First-principles data

crystal; space group; case; lab value; theory; remark; calculated smallest valence-to-conduction band gap at the same k-point [eV]
FeSi-type ruthenium monosilicide; -; uniaxial strain ∥ [001]: +1.5%, transverse dimensions constant; unstrained RuSi (P213): band gap = 0.26 eV (electrical transport); MS2; -; 0.429
HfPtSi; F-43m, #216; under biaxial strain of +2% in the (110) plane; -; PBE0@PBE; -; 2.994
aluminum tantalate; I-4m2, #119; under biaxial strain of -2% in the (001) plane; -; PBE0@PBE; -; 4.961
NaPO3; R-3c; -; -; PBEsol; -; 1.341
ZrHf2N4; R3m, #160; -; -; PBE; -; 0.938
BiSbSe3; -; 2D sheet; -; LDA; -; 1.044
Al4Te2SeS; P3m1; +3% biaxial strain in the (0001) plane, other dimensions held; -; GW (G0W0 from PBEsol); -; 1.663
GeBi4Te7; P-3m1, #164; -; band gap = 0.17 eV (layered, alternating Bi2Te3 quintuple and GeBi2Te4 septuple layers, PbBi4Te7 type, single crystal, 23 K, ARPES); HSE06@PBE; -; 0.643
ordered Sc0.5In0.5N; R-3m, #166; -; -; GW (G0W0 from PBE); -; 3.033
Mg4As2BrCl; P2/m; -; -; HSE06@PBE; doubtful: the cell's symmetry or starting geometry may have kept it from a lower structure; 1.370
lonsdaleite (C); P63/mmc; -; C (diamond, Fd-3m): smallest direct gap = 7.12 eV (single crystal, 133 K, reflectance); rev-vdW-DF2; -; 4.999
barium titanate; R-3, #148; -; BaTiO3 (P4mm): smallest direct gap = 3.05 eV (298 K, optical absorption); PBEsol; -; 3.540
wurtzite cadmium selenide; P6_3mc, #186; -; band gap = 1.7 eV (bulk); HSE06; -; 1.310
Ag2Se; Pn-3m; -; Ag2Se (P212121): band gap = 0.15 eV; r²SCAN; -; 1.716
SnGeHf2O8; Cmm2, #35; -; -; PBE+rVV10L; -; 2.335
ordered Hf0.75Ti0.25O2; P-4m2, #115; lattice fixed to that of Hf3ZrO8; -; RPBE; -; 2.347
Ag2H2PCl; Pm, #6; under biaxial strain of +0.5% in the (100) plane; -; PBE+D3(BJ); -; 1.028
TiGeSi2N4O2; P1, #1; under uniaxial strain of +1% in the [010] direction; -; LDA; -; 2.627
Pb2GaTaN4; P4mm, #99; -; -; HSE06@PBE; -; 1.271
HfZr2SiO8; I-4, #82; -; -; HSE06@PBE; -; 6.210
cubic double perovskite MgSr2TeO6; -; -; -; GW (G0W0 from PBE); -; 5.018
Sn4NF4Cl; Cm, #8; -; -; r2SCAN+rVV10+SOC; -; 2.097
ordered In0.75Ga0.25Se; Pm, #6; -; -; HSE06@PBE; -; 1.060
BaSrZr2O6; P4/mmm, #123; 4 GPa; -; PBE0@PBE; -; 6.128
SnCdO2; Cm, #8; -; -; r2SCAN+D3(BJ); -; 1.287
LiBiHfTiO6; F-43m, #216; -; -; HSE03; -; 2.374
ordered Mg0.75Zn0.25O; C2/m, #12; -; -; PBE0@PBE; -; 5.917
W2MoS5Se; -; sheet, -0.5% uniaxial strain along a shortest lattice vector; -; GFN1-xTB (tight binding); -; 1.740
Ag6STeI2; C2, #5; -; -; PBE0@PBE; -; 2.046
Ba3SeTe2; P-6m2, #187; -; -; HSE06@PBE; -; 2.810
InBN2; P3m1, #156; -; -; HSE06; -; 0.590
zincblende zinc sulfide; -; +1.5% shear deformation between [110] and [001]; unstrained ZnS (β, zincblende, F-43m): band gap = 3.84 eV; HSE06@PBE; -; 3.353